Calculated properties

MoSbBi (space group I4/mmm) (+1.5% biaxial strain in the (001) plane, other dimensions held) was studied in HSE06+D3(BJ), where its density of states within about 0.2 eV of the Fermi level equals 0.455 states/eV per atom.
HfAl₅ (space group Cmmm) (+2% uniaxial strain along [001]) was studied in HSE06 hybrid DFT, where its density of states within about 0.2 eV of the Fermi level equals 0.452 states/eV per atom, its energy relative to the unstrained cell equals 2.009 meV/atom and its uniaxial stress, positive in tension equals 1.578 GPa.
ZrTiSb (space group P4/nmm) was studied in DFT-LDA, where its density of states within about 0.2 eV of the Fermi level equals 0.640 states/eV per atom.
ordered MoSi₀.₅Ge₁.₅ (space group Cm) was studied in SCAN (remark: doubtful: the average over energy may be far from the value at the Fermi level itself, and can even change the other way), where its density of states within about 0.2 eV of the Fermi level equals 0.119 states/eV per atom.
Within HSE12s, Pd8TeS (space group P-4) (-0.8% biaxial strain in the (001) plane) is found to have a density of states within about 0.2 eV of the Fermi level of 0.336 states/eV per atom, an energy relative to the unstrained cell of 0.981 meV/atom and a mean in-plane stress, positive in tension of -1.244 GPa.
Within DFT-LDA, WC-type NbN (-2% biaxial strain in the (10-10) plane) is found to have a density of states within about 0.2 eV of the Fermi level of 0.131 states/eV per atom, a Drude plasma energy (mean over directions) of 2.113 eV, a resistivity times mean free path, ρλ (mean over directions) of 44.03 10⁻¹⁶ Ω m², an energy relative to the unstrained cell of 21.32 meV/atom and a mean in-plane stress, positive in tension of -16.37 GPa. Experiment gives NbN (Fm-3m) a plasma energy of 7.17 eV (film, 295 K, Drude-Lorentz fit to published optical spectra).
Within GGA-PBEsol, Zr₂Ge (space group I4/mcm) is found to have a density of states within about 0.2 eV of the Fermi level of 0.502 states/eV per atom, a shear modulus (Hill average) of 90.03 GPa, a Young's modulus (Hill average) of 219.3 GPa, an elastic constant C11 of 230.4 GPa, an elastic constant C12 of 73.12 GPa and an elastic constant C13 of 79.27 GPa.
Mo₂NiSi₂ (space group P4/mbm) was studied in r2SCAN-L, where its density of states within about 0.2 eV of the Fermi level equals 0.607 states/eV per atom.
Ti₂Cr₂C₃ (space group C2/m) was studied in r2SCAN meta-GGA, where its density of states within about 0.2 eV of the Fermi level equals 0.641 states/eV per atom.
HfZrSnC (space group P3̄m1) was studied in HSEsol, where its density of states within about 0.2 eV of the Fermi level equals 0.283 states/eV per atom.
Within rSCAN, SrCuGe₃ (space group I4mm) is found to have a density of states within about 0.2 eV of the Fermi level of 0.216 states/eV per atom.
Within HSE06 hybrid DFT, MnAgZnIn (space group P4mm) (remark: doubtful: it relaxed to a cell whose proportions differ from the given one's by over 8%) is found to have a density of states within about 0.2 eV of the Fermi level of 0.284 states/eV per atom, a spin polarisation near the Fermi level of -14.25 % and a largest spin moment on one atom of 4.278 μB.
Sr₂GaO₄ (space group I4/mmm) was studied in r2SCAN meta-GGA (remark: doubtful: the average over energy may be far from the value at the Fermi level itself, and can even change the other way), where its density of states within about 0.2 eV of the Fermi level equals 1.349 states/eV per atom.
AuInAg₂ (space group P4mm) (on the lattice of AuInSn2) was studied in r2SCAN-L, where its density of states within about 0.2 eV of the Fermi level equals 0.355 states/eV per atom.
CaAuBi (space group P63mc) (on the lattice of CaAuSb) was studied in HSE06 hybrid DFT, where its density of states within about 0.2 eV of the Fermi level equals 0.030 states/eV per atom.
Within GGA-PBEsol, BaMnN3 (space group Cmcm) (remark: doubtful: the average over energy may be far from the value at the Fermi level itself, and can even change the other way) is found to have a density of states within about 0.2 eV of the Fermi level of 0.454 states/eV per atom.